DFT results

[vdW-DF-cx] F₆FePt [R3̄]: N(E) within ~0.2 eV of E_F = 0.300 states/eV per atom, spin polarization near E_F = -99.98 %, maximum spin magnetic moment on a single atom = 3.775 Bohr magnetons
[DFT-PBEsol] Pt₃Te₂ [R32]: E_f = -0.23 eV atom⁻¹
[BLYP] CN₃Ta₃V [P3m1] (remark: doubtful: it includes the strain energy of another functional's geometry): E_f = -1.00 eV atom⁻¹
[DFT-PBEsol] Ni3IrCo4 [C222] (remark: doubtful: it relaxed to a cell whose proportions differ from the given one's by over 8%): bulk modulus B = 243 GPa
[r2SCAN+D3(BJ)-ATM] AuCsO₂ [Cmcm]: maximum zone-centre phonon frequency ω_max of the modelled cell = 602.0 cm⁻¹
[DFT (r2SCAN)] Al₂AsSb [I4̄2d], ε_biax = +1.2% in the (001) plane: theoretical smallest direct gap = 1.430 eV
[SevenNet-0 (machine-learned potential)] AlO₂Pd [R3̄m]: G_VRH = 78.31 GPa, aggregate Young's modulus Y (VRH) = 208.0 GPa, elastic tensor component C11 = 306.3 GPa, elastic tensor component C12 = 133.5 GPa, elastic tensor component C13 = 105.5 GPa, elastic tensor component C33 = 553.1 GPa
[hybrid DFT (HSE06)] CdS₄Sr₃ [Pm3̄m]: theoretical band gap = 0.75 eV
[PET-OMat-S (machine-learned potential)] Au₂Ga [P6₃/mmc]: elastic tensor component C44 = 47.28 GPa, ν_H = 0.420
[PET-OMat-S (machine-learned potential)] AgCuIr₂ [P4/mmm]: lowest optical phonon frequency at Γ (imaginary shown as negative) = 65.22 cm⁻¹
[hybrid DFT (HSE06)] AlCHfZr [P3̄m1], lattice fixed to that of ZrNbAlC: N(E) within ~0.2 eV of E_F = 0.249 states/eV per atom
[DFT-PBEsol] Rb₃Sc₃Se₅Te [Cm]: low-frequency dielectric constant = 15.6
[PET-OMat-S (machine-learned potential)] LaSbSn₂ [P4/mmm]: volume = 28.2 Å³/atom
[DFT (r2SCAN)] Cd3ZnS4 [R3m]: a = 4.059 Å, unit-cell edge length c = 40.17 Å, density = 4.614 g cm⁻³, average nearest-neighbor distance = 2.463 Å
[PBE0] AlLaSe₂ [P2₁], lattice fixed to that of LaGaSe₂ (remark: without LO-TO splitting): maximum zone-center phonon frequency (no LO-TO splitting) = 323 cm⁻¹
[WC] Hf2Nb2PdIn [Pm]: N(E) within ~0.4 eV of E_F = 0.847 states/eV per atom
[DFT (r2SCAN)] Au₃Cu [I4/mmm], ε_biax = -2.4% in the (100) plane: unit-cell edge length c = 7.873 Å, density = 16.93 g cm⁻³, average nearest-neighbor distance = 2.752 Å, shortest Au nearest-neighbour distance = 2.732 Å, first-shell Au bond distance (max.) = 2.909 Å, out-of-plane strain ε_⊥ for the (100) orientation = 4.306 %
[TASK] O₄PTa [Amm2]: CBM effective mass = 1.69 m₀
[DFT (r2SCAN)] CdCl₆InTl [P312]: reciprocal of the direction-averaged inverse hole effective mass = 0.844 m₀
[rVV10] BrHSZr [Cm]: volume = 18.4 Å³/atom
[DFT (r2SCAN)] Al₂N₇Sc₂Y₃ [R3̄m]: CBM effective mass = 0.30 m₀
[DFT (r2SCAN)] AsNi₄PSi₂Y₂ [Amm2]: N(E) within ~0.4 eV of E_F = 0.477 states/eV per atom, maximum zone-centre phonon frequency ω_max of the modelled cell = 388.5 cm⁻¹, ΔE_mix vs. I4mm YNi₂SiP and I4mm YNi₂SiAs = -0.070 meV per atom
[MACE-MPA-0 (machine-learned potential)] orthorhombic tridymite (O₂Si) [C222₁], -3% uniaxial strain parallel to [001]: volume = 15.3 Å³/atom [experiment: unstrained O2Si (C2221): volume = 15.08 Å³/atom (diffraction)]
[optB86b-vdW] AgCo₄Ta [F4̄3m], lattice fixed to that of TaRhCo₄: net magnetization = 0.46 μ_B/atom